C (Fd-3m, no. 227) by GGA-PBE (remark: without LO-TO splitting) → highest phonon wavenumber at q = 0 (without LO–TO splitting) 1301 cm-1; vs expt.: highest zone-centre phonon = 1332 cm⁻¹ (diamond, single crystal, Raman)
AlScAs2 (P3m1, no. 156) by PET-MAD-S 1.6 (machine-learned potential) (remark: without LO-TO splitting) → highest phonon wavenumber at q = 0 (without LO–TO splitting) 335 cm-1
ceria (CeO2) (Fm-3m, no. 225), +0.75% biaxial strain in the (001) plane by GGA-PBEsol (remark: without LO-TO splitting) → highest phonon wavenumber at q = 0 (without LO–TO splitting) 440 cm-1; vs expt.: unstrained CeO2 (fluorite, Fm-3m): highest zone-centre phonon = 465 cm⁻¹
zinc-blende BP, +3% biaxial strain in the (001) plane by GGA-PBEsol (remark: without LO-TO splitting) → highest phonon wavenumber at q = 0 (without LO–TO splitting) 777 cm-1; vs expt.: unstrained BP (zinc blende, F-43m): highest zone-centre phonon = 794 cm⁻¹ (300 K, Raman scattering)
orthorhombic FeS2 by GGA-PBEsol (remark: without LO-TO splitting) → highest phonon wavenumber at q = 0 (without LO–TO splitting) 481 cm-1; vs expt.: highest zone-centre phonon = 455 cm⁻¹ (Raman scattering)
MoHfN2 (P-6m2, no. 187) by r²SCAN (remark: without LO-TO splitting) → highest phonon wavenumber at q = 0 (without LO–TO splitting) 477 cm-1
CuScS2 (P3m1, no. 156) by GGA-PBEsol (remark: without LO-TO splitting) → highest phonon wavenumber at q = 0 (without LO–TO splitting) 371 cm-1
AlBNP (P3m1, no. 156), +2.4% biaxial strain in the (0001) plane by GGA-PBEsol (remark: without LO-TO splitting) → highest phonon wavenumber at q = 0 (without LO–TO splitting) 838 cm-1
TaNb2CN2 (P3m1, no. 156) by PET-MAD-S 1.6 (machine-learned potential) (remark: without LO-TO splitting) → highest phonon wavenumber at q = 0 (without LO–TO splitting) 716 cm-1
HfZrTi2N4 (I-4m2) by PET-MAD-S 1.6 (machine-learned potential) (remark: without LO-TO splitting) → highest phonon wavenumber at q = 0 (without LO–TO splitting) 546 cm-1
α-MoB2 (P6/mmm, no. 191), at 10 GPa by PET-OMAD-S (machine-learned potential) (remark: without LO-TO splitting) → highest phonon wavenumber at q = 0 (without LO–TO splitting) 895 cm-1
YCu (Pm-3m, no. 221) by r²SCAN (remark: without LO-TO splitting) → highest phonon wavenumber at q = 0 (without LO–TO splitting) 145 cm-1
B1 LiH, at 5 GPa by LDA (remark: without LO-TO splitting) → highest phonon wavenumber at q = 0 (without LO–TO splitting) 751 cm-1; vs expt.: LiH (Fm-3m) at ambient pressure: highest zone-centre phonon = 592 cm⁻¹ (zone-centre TO phonon)
TiCu (Pmma) by SevenNet-0 (machine-learned potential) (remark: doubtful: it relaxed to a cell whose proportions differ from the given one's by over 8%; without LO-TO splitting) → highest phonon wavenumber at q = 0 (without LO–TO splitting) 234 cm-1
Heusler InCu2Y (Fm-3m, no. 225) by GGA-PBEsol (remark: without LO-TO splitting) → highest phonon wavenumber at q = 0 (without LO–TO splitting) 192 cm-1
ordered Hg0.5Zn0.5Te (R3m, no. 160) by GGA-PBEsol (remark: without LO-TO splitting) → highest phonon wavenumber at q = 0 (without LO–TO splitting) 174 cm-1